DFT results

compound  space group  case  method  remark  result  measured
Pd3HgCd3Sn  Pm  -1% isotropic strain within the (100) plane  DFT (PBE)  -  mean atomic volume 18.9 Å^3/atom  -
BePr3PSe4  P-43m  -  DFT (PBEsol)  -  mean atomic volume 26.4 Å^3/atom  -
Ca2CdZnS4  P4/mmm  -  DFT (PBE)  -  cell length a 5.544 Å; c-axis length 5.550 Å; calculated density 3.759 g/cm³; ⟨dNN⟩ 2.772 Å  -
NiCuAl3  P3m1  -  PET-OMat-S (machine-learned potential)  -  shear modulus (VRH average) 78.50 GPa; Young's modulus (Voigt–Reuss–Hill average) 193.3 GPa; elastic modulus C11 221.8 GPa; elastic modulus C12 77.10 GPa; elastic modulus C13 51.64 GPa; elastic modulus C33 274.4 GPa  -
Pb2CdSe3  Immm  -  DFT (PBE)  -  mean atomic volume 27.9 Å^3/atom  -
Mo6NiS8  R-3  at 4 GPa  DFT-LDA  -  mean density of states in a window of roughly ±0.4 eV centred on EF 0.635 states/eV per atom; max. atomic spin moment ms 0.001 μ_B  -
L12 Ag3In  Pm-3m  -  DFT (PBE)  doubtful  mean density of states in a window of roughly ±0.2 eV centred on EF 0.315 states/eV per atom  -
Mg2CdZn2Te5  Imm2  -1.5% isotropic strain within the (010) plane  PET-MAD-S 1.6+D3(BJ) (machine-learned potential)  -  mean atomic volume 30.6 Å^3/atom  -
calcium difluoride  Pnnm  -  DFT (PBEsol)  -  calculated density 2.745 g/cm³; ⟨dNN⟩ 2.244 Å; cell length a 5.158 Å; b-axis length 5.160 Å; c-axis length 3.549 Å; average distance from the F site to its 3 nearest neighbors 2.257 Å  CaF2 (cubic, Fm-3m): density 3.18 g/cm³ (293 K)
EuY4Ge2Si2  Cmce  -  PBE+U  -  max. atomic spin moment ms 6.710 μ_B  -
ordered Sc0.8In0.2N  R-3m  -0.8% isotropic strain within the (0001) plane  SevenNet-0 (machine-learned potential)  -  mean atomic volume 11.6 Å^3/atom  -
ordered Mg0.5Zn0.5Te  R3m  under 1 GPa  DFT (PBEsol)  -  relative volume variation -2.189 %  -
indium monoantimonide  P-6m2  -  MACE-MPA-0 (machine-learned potential)  -  mean atomic volume 27.6 Å^3/atom  InSb (F-43m): volume 33.98 Å³/atom (diffraction)
titanium orthosilicate  Cmmm  -  RPBE+U  -  hole effective mass (harmonic mean over directions) 1.833 mₑ; shear modulus (VRH average) 138.7 GPa; Young's modulus (Voigt–Reuss–Hill average) 343.9 GPa; Voigt-Reuss-Hill Poisson ratio ν_VRH 0.240; longitudinal acoustic velocity (polycrystalline average) 10.02 km s⁻¹  -
CrVO4-type PVO4  -  -2.25% biaxial strain in (001), no Poisson relaxation  r2SCAN meta-GGA  -  theoretical energy gap 0.45 eV  -
MoSeTe  P-6m2  -2% isotropic strain within the (0001) plane  rev-vdW-DF2  -  frequency of the lowest Γ-point optical mode (negative values denote imaginary frequencies) 26.90 cm^-1  -
MnFeGe  P63/mmc  -1% isotropic strain within the (0001) plane  LAK  -  theoretical energy gap 0.00 eV  -
SrPbCrNbO6  F-43m  -1.5% isotropic strain within the (001) plane  PET-OMat-S (machine-learned potential)  -  mean atomic volume 12.7 Å^3/atom  -
SnSi5C6  Pm  +1.5% isotropic strain within the (001) plane  DFT (PBE)  -  theoretical energy gap 1.16 eV  -
Ba2LaIrO6  R-3  -1.2% biaxial strain in the (0001) plane  PET-OMat-S (machine-learned potential)  -  energy relative to the unstrained structure 2.158 meV per atom; average in-plane stress (tensile positive) -1.638 GPa  -
In2GaAlN4  Cm  +1.5% strain along [100], no Poisson relaxation  DFT (PBEsol)  -  ⟨dNN⟩ 1.975 Å; shortest Al–neighbor distance in the first coordination shell 1.878 Å; maximum distance from Al to its first-shell neighbors 1.983 Å  -
bismuth trisulfide  -  2D sheet, under an in-plane biaxial strain of -1%  PBEsol+D3(BJ)  -  ionization potential (IP) 5.72 eV  -
L12 Pt3Ga  Pm-3m  -  revTPSS  -  mean density of states in a window of roughly ±0.2 eV centred on EF 0.628 states/eV per atom; mean carrier speed at the Fermi energy 3.568 10⁵ m/s  -
Hf2Ta3NbC6  Pm  -  DFT (PBEsol)  -  mean density of states in a window of roughly ±0.4 eV centred on EF 0.282 states/eV per atom  -